Compound & Space group & System & Functional & Remark & Result & measured \\
\hline
NbCrN$_2$ & Pmm2 & uniaxial strain ∥ [001]: +1.2% & GGA-PBE & - & V/N 10 Å3/atom & - \\
Ga$_2$AlPAs$_2$ & I$\bar{4}$m2 & under biaxial strain of +1% in the (001) plane & GFN1-xTB (tight binding) & - & strain energy 1.229 meV atom⁻¹; mean in-plane normal stress in the tension-positive convention 0.852 GPa & - \\
Sc2GaAlO6 & P-6m2 & - & LDA & doubtful: it includes the strain energy of another functional's geometry & E$_{form}$ -3.3 eV per atom & - \\
zinc blende SiGe & - & - & SevenNet-l3i5 (machine-learned potential) & - & bulk elastic modulus 79 GPa & - \\
Be$_3$ZnO$_4$ & Pm & - & MACE-MPA-0 (machine-learned potential) & - & E$_{form}$ -2.5 eV per atom & - \\
Al$_3$GaP$_4$ & P$\bar{4}$3m & - & r2SCAN+D4 & - & conduction-band effective mass 0.41 m_0 & - \\
NiS2O5 & C2/c & - & PBE+U & - & cell parameter a 7.664 Å; cell parameter along the b axis 10.24 Å; unit-cell edge length c 5.947 Å; lattice parameter β (conventional cell) 117.5 ° & - \\
In$_2$ClBr & - & free-standing 2D crystal, +1% in-plane biaxial strain & HSE06@PBE & - & theoretical band gap 3.1 eV & - \\
BaSrW2O6 & P4/mmm & - & WC & - & DOS at E$_F$ 0.316 states/eV per atom & - \\
AgSbF$_2$Br$_2$ & P4mm & under biaxial strain of +1% in the (001) plane & PBE+D3(BJ) & - & cell parameter a 3.916 Å; unit-cell edge length c 8.330 Å; ρ$_{calc}$ 5.557 g cm⁻³; average nearest-neighbor distance ⟨d$_{NN}$⟩ 2.481 Å; shortest bond length from Sb to its first coordination sphere 2.166 Å; maximum distance from Sb to its first-shell neighbors 2.166 Å & - \\
BCT-ZnO & - & under biaxial strain of +1% in the (001) plane & GGA-PBE & without LO-TO splitting & highest Γ-point phonon frequency 548 cm-1 & unstrained ZnO (P63mc): highest zone-centre phonon 551.7 cm⁻¹ (single crystal, 10 K, inelastic neutron scattering) \\
Na$_2$TaNbO$_6$ & R3 & - & GGA-PBE & - & ρ$_{calc}$ 5.623 g cm⁻³; average nearest-neighbor distance ⟨d$_{NN}$⟩ 2.025 Å; cell parameter a 5.548 Å; unit-cell edge length c 13.82 Å; average distance from the Na site to its 6 nearest neighbors 2.530 Å & - \\